Calculations on aeschynite-type CaTa2O6 with r2SCANh yield a computed least direct gap of 4.95 eV, a computed band gap with spin-orbit coupling of 4.93 eV, a density of 7.44 g/cm³ and an energy above competing phases of -28 meV/atom. Measurements on CaTa2O6 (phase not stated) find a band gap of 4.0 eV.
Calculations on orthorhombic yttrium gallium nitride YGaN2 in Pmc21, #26 with HSE yield a computed least direct gap of 2.39 eV and a computed band gap with spin-orbit coupling of 2.32 eV.
Calculations on rhombohedral sodium samarium telluride NaSmTe2 in R-3m, #166 with HSE (remark: 4f levels left out) yield a computed least direct gap of 2.86 eV.
Calculations on forsterite (Mg2SiO4) with r²SCAN yield a computed least direct gap of 5.66 eV. Experiment gives it an optical gap of 8.4 eV (optical absorption and reflectivity).
Calculations on calcio-olivine (Ca2SiO4) with HSE yield a computed least direct gap of 6.07 eV.
With HSE, we obtain for trigonal Pb2GeTeSe2 in P3m1, #156 a computed least direct gap of 0.88 eV.
Calculations on cubic scandium aluminum oxide Sc3AlO6 in Ia-3, #206 with HSE yield a computed least direct gap of 4.85 eV, a density of 3.88 g/cm³ and an energy above competing phases of 61 meV/atom.
With HSE, we obtain for tetragonal sodium indium selenide NaInSe2 in I-42d, #122 a computed least direct gap of 2.34 eV.
Calculations on orthorhombic potassium palladium sulfide K2PdS2 in Immm, #71 with HSE yield a computed least direct gap of 2.81 eV, a density of 3.39 g/cm³ and an energy above competing phases of -59 meV/atom.
With r2SCAN+U, we obtain for rhombohedral Li4CrCl6F in R3m, #160 a computed least direct gap of 3.06 eV.
With HSE, we obtain for LiSi2P3 in Cc a computed least direct gap of 1.54 eV.
With HSE, we obtain for monoclinic lead zirconium oxide PbZrO4 in P2/c, #13 a computed least direct gap of 3.52 eV and a computed band gap with spin-orbit coupling of 3.36 eV.
With HSE, we obtain for monoclinic mercury zinc selenide HgZn2Se3 in Cc, #9 a computed least direct gap of 1.43 eV and a computed band gap with spin-orbit coupling of 1.30 eV.
Calculations on Cd2GeO4 in R-3 with HSE yield a computed least direct gap of 3.08 eV, a computed band gap with spin-orbit coupling of 3.08 eV, a density of 5.21 g/cm³ and an energy above competing phases of 34 meV/atom. In the lab, Cd2GeO4 (Pnma) shows an optical gap of 3.15 eV (taken as an indirect transition, at an unstated temperature, from photoelectrolysis spectra). In the lab, Cd2GeO4 (olivine, Pnma) shows a density of 6.4 g/cm³ (direct density measurement).
With HSE, we obtain for Cd5Te4S in I-4 a computed least direct gap of 1.58 eV.
Calculations on tetragonal magnesium cadmium zinc sulfide Mg2CdZnS4 in I-42m, #121 with r²SCAN yield a computed least direct gap of 2.91 eV.
With HSE, we obtain for tetragonal lithium cadmium indium telluride LiCd2InTe4 in I-42m, #121 a computed least direct gap of 2.00 eV.
With HSE, we obtain for YMoO3 in Pnma a computed least direct gap of 2.67 eV and a computed band gap with spin-orbit coupling of 2.67 eV.
With r2SCAN+U, we obtain for CuZn2V2O8 in P-1 a computed least direct gap of 2.14 eV.
With HSE, we obtain for cubic Sm3Au3Bi4 intermetallic in I-43d, #220 (remark: 4f levels left out) a computed least direct gap of 0.83 eV.
With HSE, we obtain for hexagonal BS in P63/mmc, #194 a computed least direct gap of 4.00 eV.
Calculations on monoclinic lanthanum arsenide LaAs2 in P21/c, #14 with HSE yield a computed least direct gap of 1.22 eV.
With HSE, we obtain for tetragonal calcium cadmium zinc selenide CaCd2ZnSe4 in I-4, #82 a computed least direct gap of 2.32 eV and a computed band gap with spin-orbit coupling of 2.19 eV.
With HSE, we obtain for trigonal AlSiCN in P3m1, #156 a computed least direct gap of 5.36 eV.